When IrAu2Zn5 (space group I4/mmm) is calculated with PBEsol, the volume is 14.4 Å³/atom. When Mo3 Ti1 (space group Fm-3m) is calculated with r2SCAN, the volume is 15.6 Å³/atom. We ran PET-MAD-S 1.6 (machine-learned potential) on BaMgF4 (barium magnesium tetrafluoride) (space group Cmc21) and found that its volume is 14.4 Å³/atom. Experimentally, it has a volume of 14.50 Å³/atom (200 K, diffraction). When Pb3CdTe4 (space group Cmmm) is calculated with PET-OMAD-S (machine-learned potential), the volume is 31.8 Å³/atom. We ran PBEsol on Fe1 Ga1 Pt3 (space group C2/c) and found that its volume is 14.3 Å³/atom. We ran optPBE-vdW on Au2 Hg1 S1 Si1 Te3 (space group Cm) and found that its volume is 29.7 Å³/atom. We ran r2SCAN+rVV10 on Co1 Pt1 Se4 (space group C2/m) and found that its volume is 19.2 Å³/atom. When ordered Hf0.5Ti1.5CoAu (space group Cm) is calculated with r2SCAN, the volume is 15.8 Å³/atom. We ran r2SCAN on YScTe (space group P4/nmm) and found that its volume is 25.1 Å³/atom. When Cu2 F6 La1 (space group C2/m) is calculated with SevenNet-l3i5 (machine-learned potential), the volume is 15.2 Å³/atom. When VCoNi2Si5 (space group Imm2) is calculated with r2SCAN, the volume is 12.9 Å³/atom. We ran r2SCAN on Ca1 Pt1 Si1 (space group P213) and found that its volume is 21.3 Å³/atom. When ordered Cd0.25Hg0.75S0.5Te0.25Se0.25 (space group Amm2) is calculated with Stillinger-Weber (force field), the volume is 27.8 Å³/atom. We ran r2SCAN on NpAsS (space group P4/nmm) and found that its volume is 21.5 Å³/atom. When Gd1 Mn2 Si2 (space group I4/mmm) is calculated with PBEsol, the volume is 15.3 Å³/atom. When Au3 Rb1 Sn1 (space group R3m) is calculated with TM, the volume is 27.1 Å³/atom.